DFT results

Task: estimate the PET-OMat-S (machine-learned potential) result for TiNbRu3Ga (No. 38) ([001] axis strained uniaxially by -3%).
Answer: lowest optical phonon frequency at Γ (imaginary shown as negative) 127.5 cm^-1

Q: What does OFR2 give for Sc2WB6 (P6/mmm)?
A: The N(E) within ~0.2 eV of EF is 0.119 states/eV per atom.

Q: What does BEEF-vdW give for PdNiIn2 (No. 225)?
A: The enthalpy of formation is -0.25 eV/atom.

Q: What does DFT-r2SCAN give for Sc2O3 (No. 60) (using the In2O3 cell parameters)?
A: The average nearest-neighbor distance is 2.115 Å and the average of the 6 shortest interatomic distances from the Sc site is 2.195 Å.

Task: estimate the DFT-PBEsol result for KBiTe2 (No. 166).
Answer: enthalpy of formation -0.60 eV/atom

Q: What does DFT-HSE06 give for MgLi2SiTe4 (No. 121) ([100] axis strained uniaxially by +2%)?
A: The theoretical minimum direct energy gap is 2.281 eV.

Task: estimate the DFT-r2SCAN result for Cs2AgAlCl6 (No. 225).
Answer: volumetric mass density 3.800 g/cm3, average nearest-neighbor distance 2.648 Å, a-axis lattice constant 10.23 Å and average of the 6 shortest interatomic distances from the Ag site 2.765 Å

Q: What does DFT-r2SCAN give for WAlO4 (No. 65)?
A: The atomic volume is 9.9 Å^3/atom.
Experimentally, WAlO4 (C2/m) has a volume of 9.78 Å³/atom (diffraction).